DFT results

At the PET-OMat-S (machine-learned potential) level, Li2YScSe4 (P2/m, No. 10) shows an atomic volume of 22.1 Å^3/atom.
According to DFT-LDA, MoInOCl4 (C2) (remark: doubtful) has an atomic volume of 20.4 Å^3/atom.
At the PET-OMat-S (machine-learned potential) level, ScNi2P2 (I4/mmm) shows an atomic volume of 13.1 Å^3/atom.
At the PET-OMat-S (machine-learned potential) level, Zr2InN (P63/mmc, No. 194) (biaxially strained by -0.75% in the (0001) plane) shows an atomic volume of 17.5 Å^3/atom.
According to AM05, CaO2 (Cmcm, No. 63) has an atomic volume of 14.2 Å^3/atom.
According to r2SCAN meta-GGA, Sr2CaSb2 (Cmc21) has an atomic volume of 37.8 Å^3/atom.
At the optPBE-vdW level, RbKN2F (C2/m, No. 12) shows an atomic volume of 20.6 Å^3/atom.
At the r²SCAN+D3(BJ) level, Zr2S3Se (C2/m) shows an atomic volume of 24.1 Å^3/atom.
According to r2SCAN meta-GGA, Ba2SrO3 (Immm, No. 71) (+3% uniaxial deformation along [010]) has an atomic volume of 20.2 Å^3/atom.
At the r2SCAN meta-GGA level, LuCo2Ge2 (I4/mmm, No. 139) (-1.5% uniaxial deformation along [001]) shows an atomic volume of 14.9 Å^3/atom.
At the SevenNet-l3i5+D3(BJ) (machine-learned potential) level, BaCaAsF (P4/nmm) shows an atomic volume of 26.9 Å^3/atom.
According to HSE06 hybrid DFT, gamma-CsPbI3 (Pnma) has an atomic volume of 47.5 Å^3/atom. Experimentally, it has a volume of 44.51 Å³/atom (295 K, diffraction).
At the HSE06 hybrid DFT level, Ag2InGaSe2Te2 (C2, No. 5) (biaxially strained by +1% in the (001) plane) shows an atomic volume of 29.9 Å^3/atom.
According to DFT (PBEsol), Cd4Zn4S7Se (P3m1, No. 156) has an atomic volume of 22.2 Å^3/atom.
According to BKS (force field), beta-cristobalite SiO2 (I-42d, No. 122) (biaxially strained by -0.8% in the (001) plane) has an atomic volume of 16.7 Å^3/atom. In the lab, unstrained SiO2 (P3221) shows a volume of 12.54 Å³/atom (diffraction).
According to DFT (PBEsol), RuGe (Pnma, No. 62) has an atomic volume of 14.5 Å^3/atom.
At the r2SCAN meta-GGA level, CuAgIn2Se2Te2 (P1, No. 1) shows an atomic volume of 29.1 Å^3/atom.
According to PET-OMat-S+D3(BJ) (machine-learned potential), Sn2SiS2Se4 (P3m1) (at 1 GPa) has an atomic volume of 22.4 Å^3/atom.
At the r²SCAN+rVV10 level, In2Ga4NP4As (P1, No. 1) (biaxially strained by +1% in the (100) plane) shows an atomic volume of 20.6 Å^3/atom.
According to r2SCAN meta-GGA, Ti6InPb (Pm-3, No. 200) has an atomic volume of 18.2 Å^3/atom.
According to r²SCAN+D3(BJ), Ga7AlS8 (P3m1, No. 156) (-0.5% uniaxial deformation along [11-20]) has an atomic volume of 21.5 Å^3/atom.
According to MACE-MPA-0 (machine-learned potential), Ca2Cu2PAs (P-6m2, No. 187) (+0.8% uniaxial deformation along [1-100]) has an atomic volume of 19.6 Å^3/atom.
According to DFT (PBEsol), Mg8Cu2AlZn (P422, No. 89) (-0.5% uniaxial deformation along [001]) has an atomic volume of 18.8 Å^3/atom.
At the PET-OMat-S (machine-learned potential) level, PdAg3 (Pm-3m) shows an atomic volume of 17.1 Å^3/atom.